Calculated properties

Formula, Space group, System, Theory, Result, lab value
terbium holmium bismuth oxide TbHo2BiO3, "C2/m, No. 12", temperature: 300, r²SCAN, c-axis lattice thermal conductivity at room temperature from the Boltzmann transport equation with r2SCAN 1.58 W/(m K), -
K2PtCl6-type Rb2HfCl6, -, start: r²SCAN, GW (G0W0 from r2SCAN), theoretical bandgap 7.07 eV, -
InTeCl, "P3m1, No. 156", -, HSE06+D3, E_f -0.74 eV per atom, -
AsSeI, "Pnma, No. 62", -, rev-vdW-DF2, volume per atom 28.9 A^3/atom, AsSeI (P21/c): volume = 30.09 Å³/atom (diffraction)